Computed values

| compound | symmetry | case | observed | theory | remark | result |
|---|---|---|---|---|---|---|
| tetragonal Al2AsBP2 | I-4m2, No. 119 | - | - | HSE06 | - | calculated minimum direct band gap 1.617 eV |
| triclinic Cd3Hg5O8 | P1, No. 1 | P = 2 GPa | - | GW (G₀W₀@r2SCAN) | - | calculated minimum direct band gap 1.463 eV |
| C5H11NO2 | P21/c | - | - | HSE06+D3(BJ) | - | calculated minimum direct band gap 7.255 eV |
| CCl3F3Ge | C2/m | +3% uniaxial strain along [100] | - | DD-r2SCANH | - | calculated minimum direct band gap 9.389 eV |
| trigonal Cd3Se5TeZn3 | P3m1, No. 156 | - | - | SCAN0 | - | calculated minimum direct band gap 2.233 eV; median ħω of optical transitions 6.789 eV |
| rhombohedral H6RhY | R-3m, No. 166 | -2% strain applied along the [0001] axis | - | TASK | - | calculated minimum direct band gap 2.874 eV |
| monoclinic cadmium metaniobate | C2/m, No. 12 | under biaxial strain of -1.2% in the (001) plane | - | HSE06 | - | calculated minimum direct band gap 4.842 eV; median ħω of optical transitions 8.985 eV |
| ZnSnP14 | Pnma | -3% uniaxial strain along [010] | unstrained ZnSnP14 (Pnma): band gap = 1.6 eV | WC | doubtful: the k-points may have missed a band edge, or a crossing of bands | calculated minimum direct band gap 0.869 eV |
| tetragonal N8Si5Zr | I-4, No. 82 | - | - | DD-RSH-CAM | - | calculated minimum direct band gap 5.219 eV |
| triclinic C10H10Cl2HgN6O2 | P-1, No. 2 | - | - | HSE06+D3 | - | calculated minimum direct band gap 3.926 eV |
| GaAlAs2 | P-4m2 | +5.4% shear strain between [100] and [001] | - | HSE03 | - | calculated minimum direct band gap 1.555 eV |
| tetragonal AlNaSe2 | I-42d, No. 122 | - | - | evGW@r2SCAN | - | calculated minimum direct band gap 4.794 eV |
| orthorhombic CdKSnTe4Tl | I222, No. 23 | - | - | HSE06 | - | calculated minimum direct band gap 1.874 eV |
| In6WO12 | R-3 | - | - | PBE0@PBE | - | calculated minimum direct band gap 4.397 eV |
| scheelite-type strontium tungstate | - | strained +4.5% in shear between [001] and [100] | - | evGW0@PBEsol | - | calculated minimum direct band gap 7.080 eV |
| triclinic Br6PdS2 | P-1, No. 2 | - | - | HSE06 | - | calculated minimum direct band gap 2.300 eV |
| triclinic Cl10H6Si4Sn4 | P-1, No. 2 | - | - | HSE06+D3 | - | calculated minimum direct band gap 4.268 eV |
| rhombohedral Ga2O6PtSr | R-3, No. 148 | - | - | HSE06 | - | calculated minimum direct band gap 4.521 eV; median ħω of optical transitions 9.571 eV |
| hawleyite (cadmium sulfide) | - | +1% strain applied along the [110] axis | unstrained CdS (sphalerite, F-43m): band gap = 2.42 eV (298 K) | mTASK | - | calculated minimum direct band gap 2.877 eV |
| orthorhombic AlCsTe2 | Immm, No. 71 | P = 8 GPa | - | DSH | - | calculated minimum direct band gap 2.474 eV |
| wurtzite MgTe | P63mc | +5.4% shear strain between [1-100] and [11-20] | unstrained MgTe (β, wurtzite, P63mc): band gap = 3.49 eV (direct) | r2SCAN+rVV10 | - | calculated minimum direct band gap 3.010 eV |
| monoclinic BeCd3S2Te2 | Pm, No. 6 | +1.5% (001) biaxial strain, out-of-plane dimension fixed | - | HSE06 | - | calculated minimum direct band gap 1.248 eV; orientationally averaged effective hole mass (harmonic average) 0.313 m_e; strain energy 3.806 meV/atom; average in-plane normal stress (+ tensile, − compressive) 1.674 GPa |
| tetragonal Li2Nb2O7Pb | I4/mmm, No. 139 | - | - | GW (G₀W₀@r2SCAN) | - | calculated minimum direct band gap 3.514 eV |
| orthorhombic O4PRb2Tl | Imm2, No. 44 | - | - | GW (G₀W₀@r2SCAN) | - | calculated minimum direct band gap 5.877 eV; median ħω of optical transitions 12.20 eV |